Simulation summary

monoclinic Pd4AuSn in C2/m, No. 12, +1.5% uniaxial strain along [001], other dimensions held by r2SCAN meta-GGA → electronic density of states near the Fermi level (within about 0.2 eV) 0.375 states/eV per atom, E(ε) − E(0) 2.235 meV atom⁻¹, uniaxial stress (+ tensile, − compressive) 2.867 GPa
monoclinic ordered In0.5Ga0.5S0.5Te0.5 in Pm, No. 6, +1% biaxial strain in the (001) plane by DFT-LDA → E(ε) − E(0) 0.781 meV atom⁻¹, average in-plane stress (tensile positive) 0.488 GPa
tetragonal Zr8LiPdAg2 in I4/mmm, No. 139 by DFT (PBEsol) (remark: without LO-TO splitting) → highest-frequency Γ mode without LO–TO splitting 411 cm-1
orthorhombic CrNb2CN2 in Immm, No. 71 by LDA (VWN) → electronic density of states near the Fermi level (within about 0.4 eV) 0.509 states/eV per atom, largest atomic spin magnetic moment 1.992 μB
tetragonal TiRhCu in I4mm, No. 107 by r2SCAN meta-GGA → electronic density of states near the Fermi level (within about 0.2 eV) 0.413 states/eV per atom, Fermi velocity averaged over the Fermi surface 3.044 10⁵ m/s, direction-averaged Drude plasma frequency 3.100 eV, intraband plasma energy for polarisation parallel to the basal plane 3.144 eV, ω_p ∥ c 3.012 eV, orientation-averaged ρλ product 22.82 10⁻¹⁶ Ω m²
TiWPtAl3 in Amm2 by DFT (PBEsol) → bulk modulus B_0 171 GPa
triclinic ordered KSeTe0.5S0.5P in P1, No. 1 by TASK (remark: doubtful) → electron effective mass m* 1.17 m₀
antiperovskite Ca3PbO in Pm-3m by MACE-MPA-0 (machine-learned potential) → cell volume per atom 24 Å³/atom; vs expt.: volume 22.77 Å³/atom (diffraction)
Pt5Au in Cmmm by SCAN+rVV10 (remark: doubtful: it includes the strain energy of another functional's geometry) → E_f 0.1 eV/atom
rhombohedral LuScSe2 in R-3m, No. 166 by PET-MAD-S 1.6 (machine-learned potential) → E_f -1.8 eV/atom
hexagonal VSe in P63/mmc, No. 194, -2% uniaxial strain along [0001] by HSE06 hybrid DFT (remark: not the ground state) → lowest optical-branch frequency at the BZ center (negative for an imaginary mode) 159.9 cm-1
triclinic PtS2Cl6 in P-1, No. 2, at 2 GPa by HSE06+D3(BJ) → cell volume per atom 22 Å³/atom
tetragonal Hg2SiTe4 in I-42m, No. 121 by r2SCAN meta-GGA → E_f -0.2 eV/atom
rhombohedral ordered In0.6Al0.4As0.6Sb0.4 in R3m, No. 160, +3% biaxial strain in the (10-10) plane by r2SCAN meta-GGA → strain along the (10-10) plane normal -2.018 %
monoclinic ordered Ba0.5Sr0.5Ag2S2 in C2/m, No. 12 by DFT-LDA → largest normal-mode wavenumber at the simulation cell's Brillouin-zone center 281.9 cm-1, excess enthalpy over a mechanical mixture of P-3m1 SrAg2S2 and P-3m1 BaAg2S2 6.868 meV atom⁻¹
monoclinic NbGa in P21/m, No. 11 by HISS → cell volume per atom 16 Å³/atom
cubic CaGaH5 in F-43m, No. 216 by HSE06 hybrid DFT → cell volume per atom 10 Å³/atom
tetragonal Sr2SeF2 in I4/mmm, No. 139 by PET-MAD-S 1.6 (machine-learned potential) → bulk modulus B_0 54 GPa
tetragonal Ba2Mg2As2O in I4/mmm, No. 139 by SOGGA → E_f -1.4 eV/atom
HfTiSe2Te2 in P3m1 by OFR2 → electronic density of states near the Fermi level (within about 0.2 eV) 0.307 states/eV per atom
tetragonal Ta2VC2Si in I4mm, No. 107 by DFT (PBEsol) → electronic density of states near the Fermi level (within about 0.2 eV) 0.425 states/eV per atom, shear modulus (VRH average) 113.7 GPa, VRH Young's modulus 289.3 GPa, elastic stiffness constant C11 427.2 GPa, elastic stiffness constant C12 186.4 GPa, elastic stiffness constant C13 81.79 GPa
monoclinic InB3P2Sb2 in C2, No. 5 by MACE-MPA-0 (machine-learned potential) (remark: without LO-TO splitting) → highest-frequency Γ mode without LO–TO splitting 435 cm-1
tetragonal TiTaCd2 in P4/mmm, No. 123 by HSE06 hybrid DFT (remark: doubtful: the cell isn't fully relaxed) → theoretical energy band gap 0.0 eV
HfIrPtNi in Pmmm by rMS-RPBEl → E_f -0.8 eV/atom
orthorhombic Si7C in Pmm2, No. 25, -2.4% uniaxial strain along [100] by r2SCAN meta-GGA → cell length a 3.548 angstrom, length of lattice vector b 7.371 angstrom, unit-cell parameter c 5.200 angstrom, crystallographic density D_x 2.547 g/cc, average nearest-neighbor distance ⟨d_NN⟩ 2.130 angstrom, smallest first-neighbour distance of silicon 1.937 angstrom
monoclinic Cu2ZnSiS4 in Pc, No. 7 by DFT (PBEsol) → cell volume per atom 18 Å³/atom; vs expt.: Cu2ZnSiS4 (Pmn21): volume 18.26 Å³/atom (296 K, diffraction)
triclinic MgBeSn2P2As2 in P1, No. 1 by TASK → hole effective mass m_h* harmonically averaged over directions 0.264 m₀
hexagonal InN in P63/mmc, No. 194 by r2SCAN meta-GGA → theoretical energy band gap 0.0 eV; vs expt.: InN (phase not stated): band gap 0.7 eV (298 K, low doping, approximate)
tetragonal FeAu2Rh in I-4m2, No. 119, at 4 GPa by r2SCAN meta-GGA → cell volume per atom 15 Å³/atom
orthorhombic Ir2PtCuAl4 in C222, No. 21 by rVV10 → electronic density of states near the Fermi level (within about 0.2 eV) 0.325 states/eV per atom
orthorhombic Cu2SiS3 in Imm2, No. 44 by HSE06 hybrid DFT (remark: without LO-TO splitting) → highest-frequency Γ mode without LO–TO splitting 577 cm-1
orthorhombic Ca2TiO4 in Pbam, No. 55 by HSE06+BSE → binding energy E_bind of the lowest momentum-direct exciton 0.948 eV, lowest dipole-allowed exciton energy 3.607 eV, BSE refractive index at 589 nm 2.152